Simulation summary

Within rigid-ion Morse (force field), BaSrTiSnO₆ (P4mm) (1/1 superlattice) is found to have an average volume per atom of 13 Å^3/atom. PdPtAu₂ (P6̄m2) (3/3 superlattice) was studied in PET-OMat-S (machine-learned potential), where its average volume per atom equals 17 Å^3/atom. Within DFT-PBE, HfZrMo₂N₄ (P6̄m2) (1/1 superlattice) is found to have an average volume per atom of 11 Å^3/atom. Within PET-OMat-S (machine-learned potential), Sc₂InGaAl₂N₆ (P4mm) (1/1 superlattice) is found to have an average volume per atom of 11 Å^3/atom. In4AsPSb2 (P222) (3 + 3 superlattice) was studied in DFT-PBEsol, where its average volume per atom equals 31 Å^3/atom. Pd₂SiGe (P2₁/c) (2/2 superlattice) was studied in PET-OMat-S (machine-learned potential), where its average volume per atom equals 16 Å^3/atom. GaAs was studied in GFN1-xTB (tight binding), where its average volume per atom equals 24 Å^3/atom. Measurements on GaAs (F-43m) find a volume of 22.59 Å³/atom (diffraction). Within MACE-MPA-0 (machine-learned potential), InLiO (P4/mmm) is found to have an average volume per atom of 14 Å^3/atom.